PET-OMAD-S (machine-learned potential) predicts that ordered Zn0.5Cd0.5Se in P-4m2 has a mean atomic volume of 25.1 Å3/atom.
PBEsol gives WAs2 in C2/m a mean atomic volume of 16.7 Å3/atom.
PBEsol gives Mo3Al3SiGe2 in C2 a mean atomic volume of 14.5 Å3/atom.
PBEsol predicts that HfZr5Au2Ag in Fmm2 has a mean atomic volume of 20.4 Å3/atom.
PET-OMat-S (machine-learned potential) predicts that Hg5S2Se2Te in Imm2 has a mean atomic volume of 30.4 Å3/atom.
Stillinger-Weber (force field) gives ordered ZnS0.5Se0.5 in P3m1 a mean atomic volume of 21.3 Å3/atom.
MACE-MPA-0+D3(BJ) (machine-learned potential) gives SrSnO3 in Imma a mean atomic volume of 13.5 Å3/atom. In the lab, SrSnO3 (Pnma) shows a volume of 13.07 Å³/atom (diffraction).
PBEsol gives rock-salt LiCl in Fm-3m a mean atomic volume of 16.3 Å3/atom. As measured, it has a volume of 17.00 Å³/atom (diffraction).